First-principles data

| compound | symmetry | system | method | remark | result | observed |
|---|---|---|---|---|---|---|
| Ga$_{5}$ScN$_{6}$ | R3 | neutral interstitial oxygen atom (O$_\text{i}$), 24-atom host supercell | HSE | - | computed widest band gap in the vicinity of the Fermi level 3.332 eV; computed energy of the lowest unoccupied state relative to the highest occupied state 3.332 eV | - |
| MgHfSi2O7 | C2 | Ga substituting for Si, 1 in 6 | HSEsol | - | computed widest band gap in the vicinity of the Fermi level 5.764 eV; computed energy of the lowest unoccupied state relative to the highest occupied state 0.093 eV; total spin magnetic moment of the cell 1 μ_B; maximum local spin moment 0.291 μ_B | - |
| NaCl-type magnesium telluride | - | neutral magnesium vacancy defect (Vac$_\text{Mg}$), 54-atom host supercell | r²SCAN+D3(BJ)-ATM | - | computed widest band gap in the vicinity of the Fermi level 1.110 eV; computed energy of the lowest unoccupied state relative to the highest occupied state 0.000 eV | undoped MgTe (F-43m): band gap = 3.67 eV (2 K) |
| Ca$_{3}$PbF$_{8}$ | P4/mmm | - | HSE06@PBE | - | computed widest band gap in the vicinity of the Fermi level 6.053 eV; computed energy of the lowest unoccupied state relative to the highest occupied state 6.053 eV | - |
| PbSb2O6-type strontium metaantimonate | - | - | PBE0@PBE | - | computed widest band gap in the vicinity of the Fermi level 5.482 eV; computed energy of the lowest unoccupied state relative to the highest occupied state 5.482 eV | band gap = 5.0 eV (powder, optical) |
| TaNbO$_{5}$ | P1 | molybdenum incorporated on the niobium sublattice (Mo$_\text{Nb}$), 1 of 4 replaced | HSE06@PBE | - | computed widest band gap in the vicinity of the Fermi level 1.981 eV; computed energy of the lowest unoccupied state relative to the highest occupied state 1.728 eV; maximum local spin moment 0.758 μ_B | - |
| w-BN | P63mc | - | PBE+D3 | - | computed widest band gap in the vicinity of the Fermi level 5.151 eV; computed energy of the lowest unoccupied state relative to the highest occupied state 5.151 eV | BN (hexagonal, P63/mmc): band gap = 6.4 eV (approximate) |
| Al$_{2}$CS | P3m1 | gallium incorporated on the aluminum sublattice (Ga$_\text{Al}$) (4-fold site), 1 of 18 replaced | LDA | - | computed widest band gap in the vicinity of the Fermi level 1.609 eV; computed energy of the lowest unoccupied state relative to the highest occupied state 1.609 eV | - |
| CsCNS | Pnma | gallium incorporated on the carbon sublattice (Ga$_\text{C}$), 1 of 8 replaced | HSE | doubtful | computed widest band gap in the vicinity of the Fermi level 2.291 eV | - |
| GeSiO4 | Pc | neutral O vacancy (site 1 of 4), 24-atom cell | HSE06@PBE | - | computed widest band gap in the vicinity of the Fermi level 6.206 eV; computed energy of the lowest unoccupied state relative to the highest occupied state 6.206 eV | - |
| rutile-type silica | - | neutral silicon vacancy defect (Vac$_\text{Si}$), 48-atom host supercell | HSE | - | computed widest band gap in the vicinity of the Fermi level 6.008 eV; computed energy of the lowest unoccupied state relative to the highest occupied state 0.000 eV | undoped SiO2 (P42/mnm): optical gap = 8.75 eV (single crystal, 290 K, optical absorption threshold) |
| Ge$_{3}$Si$_{3}$N$_{8}$ | R$\bar{3}$m | neutral germanium antisite on the silicon site (Ge$_\text{Si}$) (6-fold site), 28-atom host supercell | PBE0@PBE | - | computed widest band gap in the vicinity of the Fermi level 3.574 eV; computed energy of the lowest unoccupied state relative to the highest occupied state 3.574 eV | - |
| Al4AsP3 | P-43m | - | HSE06@PBE | - | computed widest band gap in the vicinity of the Fermi level 1.980 eV; computed energy of the lowest unoccupied state relative to the highest occupied state 1.980 eV | - |
| Zr$_{2}$GeSiO$_{8}$ | I$\bar{4}$ | neutral zirconium vacancy defect (Vac$_\text{Zr}$) (site 2 of 2), 24-atom host supercell | GGA-PBE | - | computed widest band gap in the vicinity of the Fermi level 3.270 eV; computed energy of the lowest unoccupied state relative to the highest occupied state 0.037 eV | - |
| GaSe (gallium selenide) | - | neutral gallium vacancy defect (Vac$_\text{Ga}$) in a sheet, 36-atom host supercell | HSE | - | computed widest band gap in the vicinity of the Fermi level 1.295 eV; computed energy of the lowest unoccupied state relative to the highest occupied state 0.000 eV; maximum local spin moment 0.042 μ_B | - |
| Al$_{2}$PAs | R3m | lead incorporated on the aluminum sublattice (Pb$_\text{Al}$) (next to 3 As and 1 P), in-plane biaxial strain of +0.5%, (0001) orientation (pseudocubic {111}), 1-in-14 substitution | PBE+D3 | - | computed widest band gap in the vicinity of the Fermi level 1.107 eV; computed energy of the lowest unoccupied state relative to the highest occupied state 0.000 eV | - |